First-principles data

DFT (r2SCAN) predicts that Pd2O3F2 (C2/m) has a volume of 11.2 Å³ per atom.

DFT (r2SCAN) predicts that LiTb3SnTe3 (Pm-3m) has a volume of 29.5 Å³ per atom.

rev-vdW-DF2 gives Na2ZrBr6 (P-31m) a volume of 29.9 Å³ per atom.

r2SCAN+rVV10 gives Sc2MoO6 (C2) a volume of 12.6 Å³ per atom.

DFT (r2SCAN) gives InHfF7 (Cmcm) a volume of 16.1 Å³ per atom.

DFT (PBE) gives YNi (Cmcm) a volume of 20.3 Å³ per atom. Measurements on YNi (Pnma) find a volume of 20.34 Å³/atom (diffraction).

DFT (r2SCAN) gives Pd2Bi2Sb (R3m) a volume of 24.7 Å³ per atom.

DFT (r2SCAN) gives NaVMoO6 (P3) a volume of 12.4 Å³ per atom.